Al6P2AsSb3 (space group P3m1, No. 156) by r2SCAN → volume 25.2 Å³/atom
PdAu (space group P-3m1, No. 164) by r2SCAN+SOC → volume 16.2 Å³/atom
NbCuNi6 (space group Cmmm, No. 65) by PET-OMat-S (machine-learned potential) → volume 11.7 Å³/atom
Ge3Pb6C (space group R3m, No. 160) by r2SCAN+SOC → volume 31.1 Å³/atom
ordered CsBeBr2.5Cl0.5 (space group Cm, No. 8) by PBEsol → volume 32.4 Å³/atom
Si-III, at 2 GPa by WC → volume 17.9 Å³/atom; vs experiment: Si (Ia-3) at ambient pressure: volume = 18.26 Å³/atom (diffraction)
PdNb2S4Se2 (space group C2/m, No. 12), -0.5% uniaxial strain along [010] by HSE06+D3(BJ) → volume 18.6 Å³/atom
MoAgGa2 (space group P4/mmm) by HSE06 → volume 15.4 Å³/atom
Ag6TeSe6 (space group R-3m, No. 166) by PBEsol → volume 23.4 Å³/atom
TiPtGe (space group P-6m2, No. 187) by r2SCAN+rVV10 → volume 15.2 Å³/atom
ordered LiIn0.5Al0.5Se0.5S1.5 (space group P1, No. 1) by HSE06 → volume 22.1 Å³/atom
SrCuO6I (space group P312), +0.75% uniaxial strain along [1-100] by HISS → volume 13.3 Å³/atom